First-principles data

KNaMoO2F4 [No. 129], (100)-oriented surface, thickness t = 9.0 Å / HISS / calculated band gap: 4.13 eV
LaAu3As2 [No. 2], point defect Ba_La, substitution level 1/4 / HSE (remark: doubtful: it includes the strain energy of another functional's geometry) / ΔE_sub: 0.84 eV
ordered GaP0.4Sb0.6 [No. 44] / HSEsol / effective mass of electrons: 0.07 m_e
MnFe5CoNi [No. 71], neutral point defect Ni_Co, supercell of 32 atoms / GGA-PBEsol / DOS within ~0.4 eV of EF: 1.218 states/eV per atom / spin polarization near the Fermi level: -7.15 % / net spin magnetisation per cell: 64.1 Bohr magnetons / largest local magnetic moment (spin contribution): 2.474 Bohr magnetons
alpha-SnS [Pnma], Co substituting for Sn, 1 in 16 / HSE / calculated largest Eg near the Fermi energy: 1.370 eV / calculated energy separation between the highest filled and lowest empty states: 1.370 eV / net spin magnetisation per cell: 3 Bohr magnetons / largest local magnetic moment (spin contribution): 2.552 Bohr magnetons; vs experiment: undoped SnS (orthorhombic (GeS-type, Pnma)): band gap 1.16 eV (single crystal, 20 K, x-polarised optical absorption)
MnAl5 [No. 189], (10-10)-oriented surface, thickness t = 4.0 Å / r2SCAN+rVV10 / surface formation energy: 1.28 J m-2
Fe3RhCo2 [No. 123] / r²SCAN (remark: doubtful: it includes the strain energy of another functional's geometry) / ΔHf: -0.21 eV atom⁻¹
Ta3W2Mo [No. 123], (110)-oriented surface, thickness t = 9.1 Å / r²SCAN / DOS within ~0.2 eV of EF: 0.827 states/eV per atom
Hf2Mo4CN5 [No. 5], neutral point defect Mo_Hf, supercell of 36 atoms / HSE / DOS within ~0.4 eV of EF: 0.271 states/eV per atom
Na2AcBiSe4 [P2/m], neutral Bi-on-Ac antisite, 32-atom cell / r2SCAN+SOC / calculated largest Eg near the Fermi energy: 1.315 eV / calculated energy separation between the highest filled and lowest empty states: 1.315 eV
L12 Ni3Fe [Pm-3m], Ca substituting for Fe, 1 in 8 / AM05 (remark: doubtful: it includes the strain energy of another functional's geometry) / ΔE_sub: 1.55 eV
PdNiAuIn2 [No. 156], (11-20)-oriented surface, thickness t = 6.5 Å / MACE-MPA-0 (machine-learned potential) / surface formation energy: 0.85 J m-2
RbAgI2 [No. 119], (100)-oriented surface, thickness t = 9.0 Å / HSE / EA: 2.54 eV
Hf2Nb2S7Te [No. 8], point defect As_S (site 2 of 7), substitution level 1/14 / HSE06+D3(BJ) / DOS within ~0.4 eV of EF: 0.330 states/eV per atom
TaCl3Br [No. 12] / HSE06+D3 / volume: 27.2 A^3/atom
AgAuCu2F12 [No. 5] / r²SCAN / ΔHf: -1.38 eV atom⁻¹